DFT results

formula, symmetry, system, method, result, experiment
tantalum disulfide, -, "two-dimensional crystal, untwisted bilayer, S over a subsurface S site of the other layer", r2SCAN+D3(BJ), lattice constant a 3.368 Å; mean distance to the nearest neighbour 2.466 Å; height between the outermost atoms 8.969 Å; spacing of the two layers' centres 5.932 Å, -
bismuth telluride, -, "two-dimensional crystal, untwisted bilayer, Te over a subsurface Te site of the other layer", PBE+D3(BJ), lattice constant a 4.356 Å; mean distance to the nearest neighbour 3.093 Å; height between the outermost atoms 17.71 Å; spacing of the two layers' centres 10.16 Å, -
Ni2AgCuSn4, "P2/m, no. 10", -, GGA-PBEsol, lattice constant a 5.207 Å; lattice constant b 4.021 Å; lattice constant c 7.035 Å; density 8.610 g/cm³; mean distance to the nearest neighbour 2.575 Å; β of the conventional cell 90.19 °, -
Bi2Te2Se, -, "two-dimensional crystal, parallel-stacked bilayer, Te on top of Se", PBE+D3(BJ), lattice constant a 4.276 Å; mean distance to the nearest neighbour 3.050 Å; height between the outermost atoms 17.18 Å; spacing of the two layers' centres 9.944 Å, -
hafnium disulfide, -, two-dimensional crystal, PBE+D3(BJ), lattice constant a 3.610 Å; mean distance to the nearest neighbour 2.541 Å; height between the outermost atoms 2.907 Å, -
zirconium ditelluride, -, "two-dimensional crystal, bilayer, parallel stacking, Te over Te", PBE+D3(BJ), lattice constant a 3.885 Å; mean distance to the nearest neighbour 2.893 Å; height between the outermost atoms 11.04 Å; spacing of the two layers' centres 7.380 Å, -
BiSbSe3, -, "two-dimensional crystal, parallel-stacked bilayer, Se on top of Sb", r2SCAN+D3(BJ), lattice constant a 4.072 Å; mean distance to the nearest neighbour 2.854 Å; height between the outermost atoms 16.86 Å; spacing of the two layers' centres 9.932 Å, -
VSSe, -, "sheet, two layers, parallel, Se over S", PBE+D3(BJ), lattice constant a 3.223 Å; mean distance to the nearest neighbour 2.386 Å; height between the outermost atoms 9.512 Å; spacing of the two layers' centres 6.448 Å, -
WSSe, -, "two-dimensional crystal, two monolayers stacked with a 180° twist, sulfur above selenium", PBE+D3(BJ), lattice constant a 3.217 Å; mean distance to the nearest neighbour 2.454 Å; height between the outermost atoms 10.07 Å; spacing of the two layers' centres 6.806 Å, -
WMoSe4, "P-6m2, no. 187", -, rVV10, lattice constant a 3.354 Å; lattice constant c 13.15 Å; density 7.719 g/cm³; mean distance to the nearest neighbour 2.571 Å; mean distance from Se to its 3 nearest neighbours 2.571 Å, -
In2SeS, -, "two-dimensional crystal, parallel-stacked bilayer, Se on top of S", PBE+D3(BJ), lattice constant a 3.933 Å; mean distance to the nearest neighbour 2.593 Å; height between the outermost atoms 14.22 Å; spacing of the two layers' centres 8.937 Å, -
PtSSe, -, "two-dimensional crystal, two monolayers stacked with a 180° twist, selenium above sulfur", PBE+D3(BJ), lattice constant a 3.619 Å; mean distance to the nearest neighbour 2.444 Å; height between the outermost atoms 8.703 Å; spacing of the two layers' centres 6.123 Å, -
Pb2STe, Pm, -, GGA-PBE, lattice constant a 4.620 Å; lattice constant b 4.433 Å; lattice constant c 6.494 Å; density 7.171 g/cm³; mean distance to the nearest neighbour 2.911 Å; β of the conventional cell 91.67 °, -
platinum disulfide, -, "two-dimensional crystal, bilayer, one layer rotated by 180°, S directly above S", PBE+D3(BJ), lattice constant a 3.536 Å; mean distance to the nearest neighbour 2.389 Å; height between the outermost atoms 8.493 Å; spacing of the two layers' centres 6.011 Å, -
NbOS, -, two-dimensional crystal, PBE+D3(BJ), lattice constant a 3.132 Å; mean distance to the nearest neighbour 2.216 Å; height between the outermost atoms 2.724 Å, -
PbSe, -, "sheet, two layers, turned 180°, Pb over Pb", rev-vdW-DF2, lattice constant a 4.069 Å; mean distance to the nearest neighbour 2.821 Å; height between the outermost atoms 5.993 Å; spacing of the two layers' centres 4.432 Å, -
TiCoSi, "Pnma, no. 62", -, GGA-PBEsol, lattice constant a 6.056 Å; lattice constant b 3.675 Å; lattice constant c 6.812 Å; density 5.910 g/cm³; mean distance to the nearest neighbour 2.369 Å; mean distance from Ti to its 16 nearest neighbours 2.842 Å, "a = 6.1 Å (powder, Guinier X-ray diffraction, on the paper's own axes)"
KSnP, "P6_3mc, no. 186", -, r²SCAN, lattice constant a 4.006 Å; lattice constant c 12.78 Å; density 3.532 g/cm³; mean distance to the nearest neighbour 2.831 Å; mean distance from K to its 3 nearest neighbours 3.223 Å, -
A15 Nb3Pt, "Pm-3n, no. 223", -, r²SCAN, lattice constant a 5.169 Å; density 11.40 g/cm³; mean distance to the nearest neighbour 2.661 Å; mean distance from Pt to its 12 nearest neighbours 2.889 Å, "a = 5.165 Å (single crystal, 300 K, single-crystal X-ray diffraction), density 11.5 g/cm³"
SnS2, -, "sheet, two layers, turned 180°, S over Sn", PBE+D3(BJ), lattice constant a 3.659 Å; mean distance to the nearest neighbour 2.580 Å; height between the outermost atoms 8.820 Å; spacing of the two layers' centres 5.857 Å, -
indium monotelluride, -, two-dimensional crystal, r2SCAN+D3(BJ), lattice constant a 4.312 Å; mean distance to the nearest neighbour 2.814 Å; height between the outermost atoms 5.542 Å, -
Al2TeSe, -, "two-dimensional crystal, parallel-stacked bilayer, Se on top of Al", PBE+D3(BJ), lattice constant a 3.901 Å; mean distance to the nearest neighbour 2.549 Å; height between the outermost atoms 13.33 Å; spacing of the two layers' centres 8.312 Å, -
SnSSe, -, "two-dimensional crystal, bilayer, parallel stacking, S over S", PBE+D3(BJ), lattice constant a 3.744 Å; mean distance to the nearest neighbour 2.639 Å; height between the outermost atoms 8.993 Å; spacing of the two layers' centres 5.917 Å, -
vanadium dioxide(R), -, -, r²SCAN, lattice constant a 4.545 Å; lattice constant c 2.836 Å; density 4.702 g/cm³; mean distance to the nearest neighbour 1.914 Å; mean distance from V to its 6 nearest neighbours 1.919 Å, "a = 4.551, c = 2.851 Å (rutile, 346 K), density 4.65 g/cm³ (tetragonal, theoretical density)"